## SnCeO₄ (I4₁/amd)
PBE results
crystal density: 5.769 g cm⁻³
⟨d_NN⟩: 2.020 angstrom
lattice parameter a: 7.244 angstrom
unit-cell parameter c: 7.082 angstrom
average nearest-neighbor distance around Sn (CN = 4): 1.971 angstrom

## SnGe2SeTe2 (P3m1)
HSE06@PBE results
calculated E_g^dir: 0.804 eV

## YNaS₂(112̄0) (R3̄m), 7.9 Å film
r2SCAN results
surface energy per unit area: 0.92 J/m²

## Hf4NbC3N2 (Imm2)
r2SCAN results
average volume per atom: 11.9 Å³ per atom

## β-CuCl
PET-OMAD-S (machine-learned potential) results
average volume per atom: 18.5 Å³ per atom
expt.: volume = 21.25 Å³/atom (diffraction)

## MoSSe (P3̄m1), Mo-site Re (Re_Mo), under -3% of biaxial strain in the (0001) plane (on the ordered crystal's own axes), 1 in 8
PET-OMat-S+D3(BJ) (machine-learned potential) results
substitutional energy: 1.12 eV

## gamma-GaSe (R3m), sheet, 3 layers
r2SCAN results
remark: doubtful
electron affinity: 3.85 eV
expt.: GaSe (phase not stated): electron affinity = 3.35 eV

## rock-salt ScN
LDA results
density of states within about 0.4 eV of the Fermi energy: 0.041 states/eV per atom